Computed values

PBEsol run on RuCoNiSi6 (P3m1, #156), (0001) in-plane biaxial strain of +3% finished: lattice parameter a = 3.926 Å, cell parameter along the c axis = 9.342 Å, calculated density = 5.156 g/cm^3, nearest-neighbor distance averaged over all atoms = 2.340 Å, shortest Co–neighbor distance in the first coordination shell = 2.257 Å, maximum distance from Co to its first-shell neighbors = 2.389 Å
PBE run on orthorhombic PdGe finished: lattice parameter a = 5.870 Å, b-axis lattice constant = 3.556 Å, cell parameter along the c axis = 6.341 Å, calculated density = 8.986 g/cm^3, nearest-neighbor distance averaged over all atoms = 2.519 Å, minimum pair distance r_min around Pd sites = 2.519 Å [experiment: a = 5.8, b = 3.5 Å (powder, X-ray diffraction, on the paper's own axes)]
PBEsol run on Hf2SnSiO8 (P-1, #2), (010) in-plane biaxial strain of +1% finished: lattice parameter a = 4.738 Å, b-axis lattice constant = 5.484 Å, cell parameter along the c axis = 5.597 Å, calculated density = 7.794 g/cm^3, nearest-neighbor distance averaged over all atoms = 1.915 Å, shortest O–neighbor distance in the first coordination shell = 1.815 Å
PBE run on Pb2HfGeN4 (Cm, #8), +2% [100] uniaxial strain finished: lattice parameter a = 9.958 Å, b-axis lattice constant = 5.980 Å, cell parameter along the c axis = 5.454 Å, calculated density = 8.827 g/cm^3, nearest-neighbor distance averaged over all atoms = 2.034 Å, shortest Hf–neighbor distance in the first coordination shell = 2.033 Å
PBE+U run on Ag4VAl3O8 (R-3m, #166) finished: lattice parameter a = 5.890 Å, cell parameter along the c axis = 17.83 Å
PBE run on Li6TeO6 (R-3, #148), (0001) in-plane biaxial strain of +3.6% finished: lattice parameter a = 6.001 Å, cell parameter along the c axis = 13.26 Å, calculated density = 3.195 g/cm^3, nearest-neighbor distance averaged over all atoms = 1.975 Å, shortest Li–neighbor distance in the first coordination shell = 1.985 Å, maximum distance from Li to its first-shell neighbors = 2.225 Å [experiment: unstrained Li6TeO6 (R-3): a = 7.922, c = 6.956 Å (diffraction)]
PBE+D3(BJ) run on TaNbS2Te2 (P-6m2, #187), (0001) in-plane biaxial strain of -1.5% finished: lattice parameter a = 3.393 Å, cell parameter along the c axis = 12.43 Å, calculated density = 7.945 g/cm^3, nearest-neighbor distance averaged over all atoms = 2.625 Å, shortest Te–neighbor distance in the first coordination shell = 2.768 Å, maximum distance from Te to its first-shell neighbors = 2.768 Å
PBE run on ScAl2P3 (P-6m2, #187) finished: lattice parameter a = 3.626 Å, cell parameter along the c axis = 9.041 Å, calculated density = 3.095 g/cm^3, nearest-neighbor distance averaged over all atoms = 2.548 Å
r²SCAN+rVV10 run on Ta2Re2SeTe7 (P3m1, #156) finished: lattice parameter a = 3.636 Å, cell parameter along the c axis = 27.12 Å, calculated density = 9.126 g/cm^3, nearest-neighbor distance averaged over all atoms = 2.712 Å, shortest Se–neighbor distance in the first coordination shell = 2.547 Å, maximum distance from Se to its first-shell neighbors = 2.547 Å
rev-vdW-DF2 run on Mo4SSeTe6 (P3m1, #156) finished: lattice parameter a = 3.457 Å, cell parameter along the c axis = 27.44 Å, calculated density = 7.369 g/cm^3, nearest-neighbor distance averaged over all atoms = 2.652 Å, shortest Se–neighbor distance in the first coordination shell = 2.566 Å, maximum distance from Se to its first-shell neighbors = 2.566 Å
PBEsol run on B2AsSb (R3m, #160), -1% [0001] uniaxial strain finished: lattice parameter a = 3.542 Å, cell parameter along the c axis = 17.19 Å, calculated density = 5.825 g/cm^3, nearest-neighbor distance averaged over all atoms = 2.106 Å, shortest Sb–neighbor distance in the first coordination shell = 2.193 Å, maximum distance from Sb to its first-shell neighbors = 2.248 Å
PBEsol run on La2MnHfO6 (P4/mmm) finished: lattice parameter a = 3.993 Å, cell parameter along the c axis = 7.888 Å, calculated density = 8.017 g/cm^3, nearest-neighbor distance averaged over all atoms = 2.098 Å
PBE run on Sr2IrO4 (I4/mmm, #139), external pressure of 4.5 GPa finished: lattice parameter a = 3.918 Å, cell parameter along the c axis = 12.61 Å, calculated density = 7.406 g/cm^3, nearest-neighbor distance averaged over all atoms = 2.113 Å, shortest Ir–neighbor distance in the first coordination shell = 1.959 Å, maximum distance from Ir to its first-shell neighbors = 2.066 Å [experiment: Sr2IrO4 (K2MgF4 type, I4/mmm) at ambient pressure: a = 3.89, c = 12.92 Å]
PBEsol run on Sn2STe (Cm, #8), -2% [100] uniaxial strain finished: lattice parameter a = 7.237 Å, b-axis lattice constant = 4.286 Å, cell parameter along the c axis = 7.379 Å, calculated density = 6.121 g/cm^3, nearest-neighbor distance averaged over all atoms = 2.932 Å, shortest Te–neighbor distance in the first coordination shell = 3.107 Å
PBEsol run on CoPdNi2Ge4 (Pm, #6), -1.5% [100] uniaxial strain finished: lattice parameter a = 5.388 Å, b-axis lattice constant = 3.415 Å, cell parameter along the c axis = 5.921 Å, calculated density = 8.736 g/cm^3, nearest-neighbor distance averaged over all atoms = 2.346 Å, shortest Pd–neighbor distance in the first coordination shell = 2.405 Å
PBEsol run on TlInS2-III finished: lattice parameter a = 3.833 Å, cell parameter along the c axis = 14.67 Å, calculated density = 6.822 g/cm^3, nearest-neighbor distance averaged over all atoms = 2.765 Å [experiment: a = 3.83, c = 14.88 Å (X-ray diffraction)]
PBE+D3(BJ) run on Hg6PAs (P-6m2, #187) finished: lattice parameter a = 5.984 Å, cell parameter along the c axis = 5.738 Å, calculated density = 12.22 g/cm^3, nearest-neighbor distance averaged over all atoms = 2.972 Å, shortest As–neighbor distance in the first coordination shell = 2.992 Å, maximum distance from As to its first-shell neighbors = 3.343 Å
r2SCAN run on KYSn2O6 (Amm2, #38), Amm2 starting geometry finished: lattice parameter a = 8.098 Å, b-axis lattice constant = 5.674 Å, cell parameter along the c axis = 5.768 Å, calculated density = 5.782 g/cm^3, nearest-neighbor distance averaged over all atoms = 2.132 Å, minimum pair distance r_min around Sn sites = 2.006 Å
PBE run on HfTi6C7 (R-3m, #166), (0001) in-plane biaxial strain of -1.5% finished: lattice parameter a = 3.057 Å, cell parameter along the c axis = 53.49 Å, calculated density = 6.328 g/cm^3, nearest-neighbor distance averaged over all atoms = 2.170 Å, shortest Ti–neighbor distance in the first coordination shell = 2.164 Å, maximum distance from Ti to its first-shell neighbors = 2.165 Å
PBEsol run on D022 VNi3 (I4/mmm), at 4.5 GPa finished: lattice parameter a = 3.459 Å, cell parameter along the c axis = 7.067 Å, calculated density = 8.916 g/cm^3, nearest-neighbor distance averaged over all atoms = 2.446 Å, shortest Ni–neighbor distance in the first coordination shell = 2.446 Å, maximum distance from Ni to its first-shell neighbors = 2.472 Å [experiment: VNi3 (I4/mmm) at ambient pressure: a = 3.522, c = 7.184 Å (diffraction)]
PBEsol run on Ti4Si3Ge (P2/m, #10), external pressure of 15 GPa finished: lattice parameter a = 4.019 Å, b-axis lattice constant = 3.539 Å, cell parameter along the c axis = 7.430 Å, calculated density = 5.474 g/cm^3, nearest-neighbor distance averaged over all atoms = 2.555 Å, shortest Si–neighbor distance in the first coordination shell = 2.537 Å
rVV10 run on WMo3S2Se6 (P3m1, #156) finished: lattice parameter a = 3.318 Å, cell parameter along the c axis = 25.94 Å, calculated density = 6.778 g/cm^3, nearest-neighbor distance averaged over all atoms = 2.527 Å
PBE run on NbTi3O8 (C222, #21), (001) in-plane biaxial strain of -1% finished: lattice parameter a = 5.411 Å, b-axis lattice constant = 9.627 Å, cell parameter along the c axis = 5.528 Å, calculated density = 4.204 g/cm^3, nearest-neighbor distance averaged over all atoms = 1.966 Å, shortest O–neighbor distance in the first coordination shell = 1.944 Å
rev-vdW-DF2 run on NbW2MoSe8 (Pmm2), -2% uniaxial strain along [001] finished: lattice parameter a = 3.358 Å, b-axis lattice constant = 12.97 Å, cell parameter along the c axis = 5.673 Å, calculated density = 7.987 g/cm^3, nearest-neighbor distance averaged over all atoms = 2.540 Å, shortest Se–neighbor distance in the first coordination shell = 2.529 Å
PBEsol run on PdCoOS (R3m), -2.4% uniaxial strain along [0001] finished: lattice parameter a = 3.049 Å, cell parameter along the c axis = 18.61 Å, calculated density = 7.093 g/cm^3, nearest-neighbor distance averaged over all atoms = 1.999 Å, shortest O–neighbor distance in the first coordination shell = 1.953 Å, maximum distance from O to its first-shell neighbors = 1.995 Å
PBEsol run on Zn2Sc3AlO8 (R-3m) finished: lattice parameter a = 6.101 Å, cell parameter along the c axis = 14.63 Å, calculated density = 4.444 g/cm^3, nearest-neighbor distance averaged over all atoms = 1.985 Å, shortest Al–neighbor distance in the first coordination shell = 1.965 Å, maximum distance from Al to its first-shell neighbors = 1.965 Å
PBE run on AuCu3Sn4 (P2/m, #10), (001) in-plane biaxial strain of -0.8% finished: lattice parameter a = 5.181 Å, b-axis lattice constant = 4.244 Å, cell parameter along the c axis = 7.435 Å, calculated density = 8.762 g/cm^3, nearest-neighbor distance averaged over all atoms = 2.653 Å, shortest Au–neighbor distance in the first coordination shell = 2.590 Å
PBE run on ZrTiSi4 (F222, #22), (001) in-plane biaxial strain of +0.8% finished: lattice parameter a = 5.007 Å, b-axis lattice constant = 8.560 Å, cell parameter along the c axis = 8.790 Å, calculated density = 4.433 g/cm^3, nearest-neighbor distance averaged over all atoms = 2.611 Å, shortest Si–neighbor distance in the first coordination shell = 2.592 Å
PBE+D3(BJ) run on InGaSeTe (R3m), +1.5% biaxial strain in the (0001) plane finished: lattice parameter a = 4.120 Å, cell parameter along the c axis = 24.58 Å, calculated density = 5.391 g/cm^3, nearest-neighbor distance averaged over all atoms = 2.657 Å, shortest Se–neighbor distance in the first coordination shell = 2.684 Å, maximum distance from Se to its first-shell neighbors = 2.684 Å
PBE+U run on Ca3NiRhO6 (R-3c, #167) finished: lattice parameter a = 9.218 Å, cell parameter along the c axis = 10.90 Å
PBEsol run on NbBi2O6 (Pbca, #61) finished: lattice parameter a = 5.385 Å, b-axis lattice constant = 5.415 Å, cell parameter along the c axis = 16.63 Å, calculated density = 8.313 g/cm^3, nearest-neighbor distance averaged over all atoms = 2.088 Å [experiment: a = 5.426, b = 16.656, c = 5.428 Å (295 K, diffraction, on the paper's own axes)]
PBE+D3(BJ) run on Bi4S3Te3 (R3m, #160), (001) in-plane biaxial strain of +1.5% finished: lattice parameter a = 4.251 Å, cell parameter along the c axis = 56.60 Å, calculated density = 7.395 g/cm^3, nearest-neighbor distance averaged over all atoms = 2.966 Å, shortest Te–neighbor distance in the first coordination shell = 3.029 Å, maximum distance from Te to its first-shell neighbors = 3.045 Å